At the r2SCAN level, Pb4SnS4Se in R-3m, rhombohedral (ε_biax = -1% in the (0001) plane) shows an average volume per atom of 26.5 Å^3/atom.
At the TM level, Hf2CoN in Cmcm, orthorhombic shows an average volume per atom of 13.6 Å^3/atom.
At the r2SCAN level, RbLi5O6 in Imm2, orthorhombic shows an average volume per atom of 11.3 Å^3/atom.
At the LDA level, Ti3Pt2Ga in P4/mmm shows an average volume per atom of 14.7 Å^3/atom.
According to HSE06, Mg2Sc2Au3Zn in P-4m2 has an average volume per atom of 18.4 Å^3/atom.
At the rVV10 level, ZrSn2S4Se2 in P3m1, trigonal (uniaxial strain ∥ [11-20]: -1.5%) shows an average volume per atom of 24.3 Å^3/atom.
According to HISS, TaNi3 in Fmmm has an average volume per atom of 11.8 Å^3/atom. Measurements on TaNi3 (Pmmn) find a volume of 12.34 Å³/atom (diffraction).
At the HSEsol level, Zr4W in I4/m, tetragonal shows an average volume per atom of 21.1 Å^3/atom.
At the PET-OMAD-S (machine-learned potential) level, ordered AlP0.2Sb0.8 in I-4, tetragonal (ε_biax = +1.2% in the (001) plane) shows an average volume per atom of 27.4 Å^3/atom.
According to HSE06, Ba2HgAuAs2 in P-6m2, hexagonal has an average volume per atom of 29.0 Å^3/atom.
At the r2SCAN+D3(BJ) level, AuNCO in Cmcm, orthorhombic shows an average volume per atom of 15.1 Å^3/atom.
According to r2SCAN, Au2Zn3 in R-3m, rhombohedral has an average volume per atom of 15.4 Å^3/atom.
According to OFR2, TiIr in Cmcm, orthorhombic has an average volume per atom of 14.7 Å^3/atom. Measurements on TiIr (P4/mmm) find a volume of 15.21 Å³/atom (diffraction).
According to r2SCAN+rVV10, AgAuSn4Bi6 in P1, triclinic has an average volume per atom of 36.6 Å^3/atom.
At the r2SCAN+rVV10 level, LiMn2IO6 in R3 shows an average volume per atom of 11.2 Å^3/atom.
According to PBEsol, Mo6PtAg in Pm-3, cubic has an average volume per atom of 15.3 Å^3/atom.